First-principles data

Formula	Space group	Method	Polycrystalline shear modulus G [GPa]	Polycrystalline Young's modulus E [GPa]	Isotropic Poisson's ratio	Elastic modulus C11 [GPa]	Elastic modulus C12 [GPa]	Elastic modulus C13 [GPa]	experimental value
holmium(III) phosphate	I41/amd, no. 141	DFT-PBEsol	67.7	177	0.309	288	33.2	102	Young's modulus 170 GPa (polycrystal, 98% dense), Poisson's ratio 0.299 (polycrystal, 98% dense)
titanite-type CaSi2O5	C2/c, no. 15	r2SCAN+D3	70.4	187	0.331	284	93.0	97.6	-
O'3-sodium nickel dioxide	C2/m, no. 12	r2SCAN+D4	82.6	205	0.243	223	85.1	64.2	-
alpha-stannous selenide	-	rVV10	15.6	39.8	0.273	54.9	12.2	15.5	shear modulus 16 GPa (α), Young's modulus 39 GPa (α), Poisson's ratio 0.22 (α)